DFT results

V9Hg2B16 (vanadium mercury boride) (space group R-3m, #166), NM calculation by r²SCAN → formation energy -0.68 eV/atom
Lu2Ti3O7S2 (space group Cmc21, #36) by HSE → formation energy -3.02 eV/atom
Pd5Tl3 intermetallic (space group Cmcm, #63) by r²SCAN → formation energy -0.26 eV/atom
InSnI3 (indium tin iodide) (space group Pnma, #62) by r²SCAN → formation energy -0.53 eV/atom
PbLa2O4 (lead lanthanum oxide) (space group Fd-3m, #227) by r²SCAN → formation energy -2.85 eV/atom
Mo4SiTe8 (space group F-43m) by r2SCAN+rVV10 → formation energy -0.24 eV/atom
ZnMnTeO6 (space group P321, #150) by r2SCAN+U → formation energy -1.55 eV/atom
NaGdGe28Te6Se24 (space group Pm) by r²SCAN → formation energy -0.24 eV/atom
CsY3Ga2Te4 (cesium yttrium gallium telluride) (space group P2/m, #10) by r2SCAN+rVV10 → formation energy -1.25 eV/atom
K2PtSb2 (potassium platinum antimonide) (space group Cmmm, #65) by r2SCAN+rVV10 → formation energy -0.45 eV/atom
tetragonal GeO2 by r2SCAN+rVV10 → formation energy -1.90 eV/atom; vs lab value: formation enthalpy -580.1 kJ/mol (298.15 K)
Ti2PdBi intermetallic (space group I4/mmm, #139) by r²SCAN → formation energy -0.18 eV/atom
Hf2Au2N (hafnium gold nitride) (space group P-3m1, #164) by r²SCAN → formation energy -0.96 eV/atom
LaPI (space group C2/m) by vdW-DF3-opt2 → formation energy -1.37 eV/atom
Y3Pa3Hf2O16 (space group C222) by r²SCAN → formation energy -3.94 eV/atom
Mn3N4 (manganese nitride) (space group Pnma, #62) by r²SCAN → formation energy -0.32 eV/atom
C15b NdMgNi4 by r²SCAN → formation energy -0.27 eV/atom
KSr2ThCu3Zn (space group P3m1) by r2SCAN+rVV10 → formation energy -0.09 eV/atom
V5O8(PO4)3 (space group P4/n, #85) by r²SCAN → formation energy -2.44 eV/atom
CaNiO3 (calcium nickel oxide) (space group Pnma, #62) by r²SCAN → formation energy -1.92 eV/atom
SrY2HfSe6 (strontium yttrium hafnium selenide) (space group C2/m, #12) by r2SCAN+rVV10 → formation energy -2.00 eV/atom
NaTaO3 (space group R-3c) by r2SCAN+U → formation energy -2.98 eV/atom; vs lab value: NaTaO3 (orthorhombic perovskite, Pnma): formation enthalpy -1378 kJ/mol (powder, 298 K, oxide melt solution calorimetry with thermochemical cycle)
W5ReSi12 (tungsten rhenium silicide) (space group P2/m, #10) by r²SCAN → formation energy -0.30 eV/atom
ordered W0.5Mo0.5Re (space group Fm-3m, #225) by DFT-LDA → formation energy 0.11 eV/atom